Computed values

## Ta3Se2 [I4/mmm]
rev-vdW-DF2 results
computed bandgap: 0.00 eV

## Sc3As2S [P-3m1], (10-12) surface
r²SCAN results
γ_surf: 0.69 J/m2

## Bi₃SnS₆ [No. 36]
r2SCAN+rVV10 results
cell volume per atom: 25.2 Å³/atom

## TbTiSi [P4/nmm]
GGA-PBEsol results
bulk modulus B: 94 GPa

## Ca2Zn7 [R-3m]
r²SCAN results
formation enthalpy: -0.28 eV/atom

## CuHgInTe₃ [No. 8]
HSE results
computed bandgap: 0.49 eV

## Cs₃OCl [No. 62]
r²SCAN results
cell volume per atom: 34.7 Å³/atom
lab value: volume = 34.30 Å³/atom (diffraction)

## Nb₄BeC₂ [No. 63], (130) facet
r²SCAN results
remark: on (130), next to Nb
dissociation barrier of adsorbed NH₃ (r2SCAN): 0.46 eV
TS energy for NH₃ bond scission calculated with the r2SCAN meta-GGA: -0.726 eV

## TlBa₁₆Al₃₁O₆₄ [No. 1]
HSE results
computed E_gap with SO coupling: 4.68 eV

## TiSeI [No. 11]
r2SCAN+rVV10 results
barrier height for layer gliding: 6.20 meV/Å^2
sliding barrier ΔE_slide (larger value if there are two inequivalent gaps): 6.20 meV/Å^2

## MnCoAl₂ [No. 225], no spin
r²SCAN results
formation enthalpy: -0.15 eV/atom

## CuInO₃ [No. 160], (011̄2) facet
r²SCAN results
γ_surf: 0.64 J/m2

## CuSe6Cl2 [P-1]
r²SCAN results
theoretical density: 4.18 g/cm^3
energy relative to the most stable decomposition products: 30 meV/atom
cohesive energy per atom: 2.63 eV/atom

## La₂GaP [No. 63]
r²SCAN results
net magnetization: 0.00 μB/atom

## ZrW₂O₈ [No. 15], (001) facet
r²SCAN results
valence band maximum below the vacuum level: 8.31 eV

## Cd₈Te₇S [No. 216], (110) facet
r²SCAN results
γ_surf: 0.27 J/m2

## AgCd2GaS4 [Pmn21]
HSE results
computed smallest direct gap: 2.22 eV
computed E_gap with SO coupling: 2.22 eV
lab value: band gap = 2.15 eV (300 K), band gap = 2.28 eV (single crystal, 297 K, optical absorption edge)

## Hf₂ZrN₄ [No. 63]
r²SCAN results
theoretical density: 9.99 g/cm^3
energy relative to the most stable decomposition products: -5 meV/atom
cohesive energy per atom: 7.22 eV/atom

## TiTaN [No. 31]
r²SCAN results
bulk modulus B: 249 GPa

## ZnCr₂O₄ [No. 227]
r2SCAN+rVV10 results
computed bandgap: 2.63 eV

## MoAs₂O₇ [No. 14]
HSE results
computed bandgap: 3.77 eV

## Bi3SbS6 [P21/m]
DD-r2SCANH with spin-orbit coupling results
excess of the smallest direct bandgap over the fundamental bandgap at the DD-r2SCANH level: 0.08 eV

## NaScHfO4 [Pmc21]
r²SCAN results
optical dielectric constant calculated with r2SCAN: 3.88

## Sc₂ZrOs₂Cd [No. 164]
r²SCAN results
theoretical density: 10.30 g/cm^3
energy relative to the most stable decomposition products: 115 meV/atom
cohesive energy per atom: 5.59 eV/atom
D(E_F): 0.54 per eV per atom